Computed values

B2 AuLu, (110) slab, 15.0 Å thick layer by GGA-PBE => mean distance to the nearest neighbour 3.003 Å, distance between the film's outermost nuclei 12.47 Å, shortest distance between two atoms 2.946 Å
Cu₂OSe (P4̄m2) by GGA-PBE => bulk modulus 92 GPa
Ge₂BiSbTe₅ (Cm), (010) slab, 12.1 Å thick layer by GGA-PBEsol => electron affinity 4.10 eV
C54 TiSi₂, (100) slab, 3.6 Å thick layer by r²SCAN (remark: doubtful: it includes the strain energy of another functional's geometry) => surface energy 1.97 J/m2
Cu, slab cut parallel to the (110) plane, ~9 Å thick by GGA-PBEsol => work function 4.48 eV
TiSiC₂ (P3m1), niobium on the titanium site (Nb_{Ti}) (site 2 of 3), 1 out of 12 by GGA-PBEsol => substitution energy 0.78 eV
CoNiSi4 (R-3m), (11-20) surface, 3.7 Å film by GGA-PBE => density of states within about 0.2 eV of the Fermi level 0.479 states/eV per atom
perovskite MgGeO₃ by PBEsol+D3(BJ) => computed band gap 2.89 eV; vs measured: MgGeO3 (Pbca): optical gap 5.68 eV (polycrystal, 295 K, diffuse reflectance)
Si, (110) slab, 5.8 Å thick hydrogen-passivated film by HSE06@PBE => computed smallest direct gap 2.160 eV; vs measured: bulk Si (diamond, Fd-3m): smallest direct gap 3.4 eV (approximate)
HCdOCl (P6₃mc), silver on the cadmium site (Ag_{Cd}), 1 out of 8 by SevenNet-0 (machine-learned potential) => substitution energy 2.48 eV
Cu₂Pt (P2₁/m), (010) slab, 4.1 Å thick layer by GGA-PBEsol => density of states within about 0.2 eV of the Fermi level 0.709 states/eV per atom
Al₅Co₂ (C2/m), (001) slab, 11.9 Å thick layer by PET-MAD-S 1.6 (machine-learned potential) => surface energy 1.48 J/m2
orthorhombic PtSi, neutral silicon-on-platinum antisite defect (Si_{Pt}), 32 atoms/cell by GGA-PBE => density of states within about 0.4 eV of the Fermi level 0.281 states/eV per atom
MnP-type NiSi, (001) slab, 11.1 Å thick layer by GGA-PBE => surface energy 2.04 J/m2
alpha-Ti (P63/mmc), (11-20) surface, 10.3 Å film by WC (remark: doubtful: it includes the strain energy of another functional's geometry) => surface energy 2.08 J/m2; vs measured: Ti (P63/mmc): mean surface energy 1.7 J/m²
Mg₂SSe (R3m), (112̄0) slab, 10.1 Å thick layer by HSE06@PBE => ionization energy 6.83 eV